When CaFeGe2Ir (space group No. 119) is calculated with DFT-PBEsol, the formation energy is -0.5 eV/atom.

When BaCdAsF (space group P4/nmm) (-1.5% uniaxial strain along [001]) is calculated with DFT-PBEsol, the electron effective mass m* is 0.24 m₀.

When chalcostibite CuSbS2 (space group Pnma) is calculated with DFT (LDA), the computed Eg^dir is 0.871 eV. When it is measured, the smallest direct gap is 1.41 eV (orthorhombic chalcostibite, powder, UV-VIS-NIR diffuse reflectance).

We ran MACE-MPA-0 (machine-learned potential) on scandium dioxide (space group No. 136) and found that its volume per atom is 13 Å3/atom.